Calculated properties

W₂Se₃Te (space group Imm2, #44)
functional: PBE+D3(BJ)
remark: doubtful
electron band mass: 0.44 m₀

LiCrAsI (space group P3m1, #156)
functional: MACE-MPA-0 (machine-learned potential)
mean atomic volume: 22.4 A^3/atom

TiCu (space group P-6m2), -2.4% biaxial strain in the (0001) plane
functional: GGA-PBEsol
mean atomic volume: 13.4 A^3/atom
lab value: unstrained TiCu (P4/mmm): volume = 14.08 Å³/atom (diffraction)

WGeSi (space group I4mm, #107)
functional: vdW-DF-cx
Fermi-level density of states: 0.142 states/eV per atom

PbWSe4 (space group I41/a)
functional: PET-OMAD-S (machine-learned potential)
Hill-averaged shear modulus GH: 9.63 GPa
VRH-averaged elastic modulus E: 26.58 GPa
elastic stiffness constant C11: 57.36 GPa
elastic stiffness constant C12: 32.66 GPa
elastic stiffness constant C13: 29.51 GPa
elastic stiffness constant C33: 41.05 GPa

PbCd₂SSe₂ (space group P-3m1, #164), +2.4% biaxial strain in the (0001) plane
functional: GGA-PBE
E_strain: 7.629 meV/atom
average in-plane normal stress (+ tensile, − compressive): 2.027 GPa

willemite-II Si₃N₄ (space group I-43d, #220), +3% biaxial strain in the (001) plane, other dimensions held
functional: r²SCAN+rVV10
remark: doubtful
harmonic mean of the directional hole effective masses: 1.353 m₀

W₂Hf₂S₃Te₅ (space group Pm, #6), on the lattice of W2Mo2S3Te5
functional: r²SCAN+rVV10
theoretical energy band gap: 0.00 eV

Pb₃CGe₂ (space group P3m1, #156)
functional: revPBE
average DOS within approximately ±0.2 eV of the Fermi level: 0.194 states/eV per atom

LaFeLu₂O₆ (space group Amm2, #38)
functional: GGA-PBE
E_form: -2.86 eV/atom

CO₂ (space group C2, #5), -4.5% biaxial strain in the (001) plane, other dimensions held
functional: GGA-PBEsol
remark: doubtful
harmonic mean of the directional hole effective masses: 3.323 m₀
E_strain: 43.78 meV/atom

Cd₂Zn₃S₄Se (space group R3m, #160)
functional: GGA-PBEsol
remark: without LO-TO splitting
ω_max(Γ): 335 cm^-1

LiBiO3 (space group C2/m)
functional: GGA-PBEsol
mean atomic volume: 13.6 A^3/atom

TlSbO₃ (space group R-3, #148), on the lattice of BiSbO3
functional: GGA-PBEsol
remark: doubtful
harmonic mean of the directional hole effective masses: 1.930 m₀

Ga₅Sb₂As₃ (space group I-4m2, #119)
functional: MS2
theoretical direct gap Eg,dir: 0.410 eV
lab value: GaAs0.6Sb0.4 (alloy, F-43m): band gap = 0.95 eV (298 K, E0 transition; flash-evaporated films and bulk samples, optical measurement)

CaMg2Bi2 (space group P-3m1), +1% uniaxial strain along [1-100], other dimensions held
functional: GGA-PBEsol
remark: without LO-TO splitting
ω_max(Γ): 231 cm^-1